First-principles data

HSE12 run on monoclinic Na4Ag2I5Cl in C2/m, No. 12 finished: calculated E_gap = 3.55 eV
r2SCAN run on trigonal CdCo7O8 in P3m1, No. 156 (remark: not the ground state) finished: calculated E_gap = 0.00 eV
r2SCAN0 run on monoclinic BaNaBiS3 in P21/m, No. 11 finished: calculated E_gap = 2.82 eV
HSE06 run on CaIn2Te4 in I422, -4.5% biaxial strain in the (001) plane, other dimensions held finished: calculated E_gap = 1.25 eV
r2SCAN run on Mg3Hg2Zn3S8 in P3m1 finished: calculated E_gap = 1.43 eV
GFN1-xTB (tight binding) run on monoclinic ZrNbSe4 in P2/m, No. 10, +3% [001] uniaxial strain (remark: doubtful: it relaxed to a cell whose proportions differ from the given one's by over 8%) finished: calculated E_gap = 0.00 eV
HSE06 run on monoclinic Ta2WMo6 in C2/m, No. 12 finished: calculated E_gap = 0.00 eV
MS-B86bl run on trigonal TaPt2S2Se4 in P3m1, No. 156, +1% [11-20] uniaxial strain finished: calculated E_gap = 0.00 eV
HSE06 run on triclinic Ag4TeSe2 in P1, No. 1, +2% [100] uniaxial strain (remark: doubtful) finished: calculated E_gap = 0.70 eV
r2SCAN+D4 run on triclinic C8H26Al2N4 in P-1, No. 2 (remark: doubtful: the cell isn't fully relaxed) finished: calculated E_gap = 4.08 eV
TM run on trigonal Al2B6N5P3 in P3m1, No. 156 finished: calculated E_gap = 0.16 eV
HSE06+D3 run on C2Cl4N3P in Cmcm, +0.75% biaxial strain in the (010) plane finished: calculated E_gap = 4.96 eV
HSE06 run on MgCd3SeTe3 in Amm2 finished: calculated E_gap = 1.56 eV
AM05+U run on cubic ScNiSb in F-43m, No. 216, keeping the LuNiSb lattice finished: calculated E_gap = 0.00 eV; vs expt.: unstrained ScNiSb (F-43m): band gap 0.38 eV (Arrhenius fit of resistivity)
PBEsol run on YCu2Sb in P63/mmc finished: calculated E_gap = 0.00 eV
HSE06 run on Cr4AgHgSe8 in F-43m finished: calculated E_gap = 0.00 eV
LDA+U run on Cu2CdSnSe4 in C2 finished: calculated E_gap = 0.00 eV; vs expt.: Cu2CdSnSe4 (I-42m): band gap 0.9 eV
LAK run on hexagonal WO3 in P6/mmm, No. 191 finished: calculated E_gap = 1.20 eV; vs expt.: WO3 (hexagonal, P6/mmm): optical gap 3.17 eV (nanostructure, hydrothermal nanosheet film grown with 20% ethanol, UV-Vis Tauc plot)
r2SCAN run on Ni3Al2 in P4/mbm, at 6 GPa finished: calculated E_gap = 0.00 eV
TASK run on tetragonal perovskite BaTiO3, +2.4% axial strain along [110] at fixed cross-section finished: calculated E_gap = 2.56 eV; vs expt.: unstrained BaTiO3 (perovskite, P4mm): band gap 3.3 eV (approximate)
r2SCAN0 run on tetragonal Ag2AlGaSe4 in I-4, No. 82 finished: calculated E_gap = 2.78 eV
HSE06 run on orthorhombic Co6AgAl2 in Fmmm, No. 69 (remark: doubtful: it relaxed to a cell whose proportions differ from the given one's by over 8%) finished: calculated E_gap = 0.00 eV
r2SCAN run on tetragonal NpNi2Ge2 in I4/mmm, No. 139 (remark: not the ground state) finished: calculated E_gap = 0.00 eV
HSE06 run on KO in Cmce finished: calculated E_gap = 4.00 eV